Benchmark for cubic SrTiO3 (Pm-3m)

Volume. Calculations give 11.81 Å³/atom with PBE0, 12.02 Å³/atom with SevenNet-0+D3(BJ) (machine-learned potential), 11.88 Å³/atom with PBEsol+U, 11.82 Å³/atom with PBEsol, 11.52 Å³/atom with HSE06+D3, 11.96 Å³/atom with r2SCAN+U, 11.54 Å³/atom with HSEsol, 12.24 Å³/atom with PBE, 11.82 Å³/atom with r2SCAN+D3, 11.82 Å³/atom with HSE06, 11.52 Å³/atom with LDA, 11.85 Å³/atom with OFR2, 12.14 Å³/atom with optB88-vdW and 11.92 Å³/atom with PET-MAD (a learned potential that was trained on r2SCAN), at its own relaxed structure and not DFT's. In the lab it is 11.91 Å³/atom (diffraction).

Debye temperature. Calculations give 712.2 K with LDA+U, 706.6 K with r2SCAN, 668.4 K with MACE-MPA-0 (machine-learned potential), 642.1 K with SevenNet-l3i5 (machine-learned potential), 711.1 K with LDA, 681.5 K with MACE-MPA-0+D3(BJ) (machine-learned potential), 691.4 K with WC, 669.1 K with PBE, 653.3 K with RPBE, 630.2 K with rigid-ion Morse (force field), 691.7 K with PBEsol, 682.5 K with optB88-vdW, 712.3 K with HSE06 and 639.8 K with SevenNet-0 (machine-learned potential). Experiment gives 490 K and 515 K (from heat capacity below 9 K, on a single crystal).

Density. Calculations give 4.977 g/cm³ with PBE, 5.15 g/cm³ with r2SCANh, 5.153 g/cm³ with PBEsol, 5.13 g/cm³ with r2SCAN+U+rVV10, 5.09 g/cm³ with rev-vdW-DF2, 5.291 g/cm³ with LDA, 5.11 g/cm³ with r2SCAN, 5.15 g/cm³ with r2SCAN+rVV10, 5.16 g/cm³ with HSE06 and 5.09 g/cm³ with r2SCAN+U. In the lab it is 5110 kg/m³, or 5.11 g/cm³ (298 K), 5.13 g/cm³ (synthetic), 5.12 g/cm³ (293 K) and 5.116 g/cm³ (perovskite, cubic, 298 K, X-ray).

Lattice constant a. Calculations give 3.894 Å with PBE0, 3.893 Å with PBEsol, 3.941 Å with PBE, 3.895 Å with r2SCAN+D3, 3.947 Å with rVV10, 3.913 Å with rev-vdW-DF2, 3.881 Å with r2SCAN0, 3.917 Å with revTPSS, 3.862 Å with LDA, 3.898 Å with HSE06, 3.907 Å with r2SCAN, 3.911 Å with revPBE+D3, 3.864 Å with HSEsol and 3.922 Å with optB88-vdW. Experiment gives 3.91 Å (single crystal, 298 K, (110)-oriented substrate, X-ray diffraction), 3.907 Å (powder X-ray diffraction) and 3.92 Å (perovskite, cubic or pseudocubic cell).

Transverse speed of sound. Calculations give 4.674 km/s with PBE, 4.864 km/s with LDA, 4.878 km/s with LDA+U, 4.741 km/s with LAK, 4.773 km/s with PBEsol, 4.609 km/s with RPBE, 4.463 km/s with SevenNet-0 (machine-learned potential), 4.893 km/s with r2SCAN, 4.657 km/s with PET-OMAD-S (machine-learned potential), 4.668 km/s with MACE-MPA-0 (machine-learned potential), 4.729 km/s with MACE-MPA-0+D3(BJ) (machine-learned potential), 4.852 km/s with AM05, 4.921 km/s with HSE06 and 4.65 km/s with PET-OMat-S (machine-learned potential). In the lab it is 4.78 km/s (perovskite structure, polycrystal) and 4.77 km/s (perovskite, isotropic aggregate).

Bulk modulus. Calculations give 169.6 GPa with PBE, 182 GPa with vdW-DF3-opt2, 190 GPa with r2SCAN, 194 GPa with r2SCAN+D3, 192.8 GPa with HSE06, 206 GPa with r2SCAN0, 180 GPa with rev-vdW-DF2, 185.5 GPa with PBEsol, 168.9 GPa with PET-OMat-S (machine-learned potential), 184 GPa with vdW-DF-cx, 183 GPa with B3LYP, 171.8 GPa with PW91, 161 GPa with BLYP and 194 GPa with r2SCAN+rVV10. In the lab it is 172.03 GPa (perovskite, cubic, 298 K, isothermal, from single-crystal elastic constants, ultrasonic pulse) and 173.3 GPa (cubic perovskite).

Young's modulus. Calculations give 293 GPa with vdW-DF-cx, 290.3 GPa with PET-MAD-S 1.6+D3(BJ) (machine-learned potential), 247.8 GPa with SevenNet-0 (machine-learned potential), 268.8 GPa with PBE, 307.6 GPa with HSE06, 312 GPa with LDA, 302 GPa with r2SCAN, 254 GPa with vdW-DF2, 284 GPa with PBE+D3, 282 GPa with revPBE+D3, 269 GPa with MACE-MPA-0 (machine-learned potential), 288.2 GPa with PBEsol+U, 290.9 GPa with PBEsol and 272 GPa with rVV10. In the lab it is 267 GPa and 285 GPa.

Highest zone-center phonon (calculated without LO-TO splitting). Calculations give 509 cm⁻¹ with PBE, 536 cm⁻¹ with HSE06, 541 cm⁻¹ with r2SCAN+D4, 531.3 cm⁻¹ with PBE+D2, 527 cm⁻¹ with optB88-vdW, 537 cm⁻¹ with PBE0, 480.8 cm⁻¹ with CHGNet 0.3.0 (machine-learned potential), 531 cm⁻¹ with optB86b-vdW, 533.5 cm⁻¹ with PBEsol, 529 cm⁻¹ with PBE+D3, 540.1 cm⁻¹ with r2SCAN+D3(BJ)-ATM, 545 cm⁻¹ with r2SCAN+rVV10, 533 cm⁻¹ with revTPSS and 559.1 cm⁻¹ with LDA. Measurements give 546.1 cm⁻¹ (cubic perovskite, single crystal, 300 K, FTIR reflectivity), 546 cm⁻¹ (cubic perovskite, earlier experimental reports) and 544 cm⁻¹ (cubic perovskite, single crystal, 300 K, infrared ellipsometry).

Electronic dielectric constant. Calculations give 5.687 with LDA+U, 6.21 with revPBE+D3, 4.76 with r2SCAN0, 5.62 with r2SCAN+D3, 6.357 with PBEsol, 5.07 with HSE06, 6.354 with LDA, 5.03 with PBE0, 6.335 with PBE, 5.17 with B3LYP, 6.266 with PBE+D2, 5.639 with r2SCAN, 5.1 with HSEsol and 5.63 with PBEsol+U. In the lab it is 5.2 (perovskite).

Band gap. Calculations give 1.81 eV with SOGGA, 2.87 eV with mBJ, 2.95 eV with LMBJ, 4.06 eV with PBE0, 3.31 eV with GW (G₀W₀@PBE), 3.94 eV with PBEsol0, 3.32 eV with HSE06, 1.84 eV with PBE, 2.26 eV with r2SCAN, 3.34 eV with GW (G₀W₀@PBEsol), 3.61 eV with G0W0 with spin-orbit coupling, 1.80 eV with LDA, 1.85 eV with PBEsol and 2.28 eV with r2SCAN+D3(BJ)-ATM. In the lab it is 3.2 eV (bulk).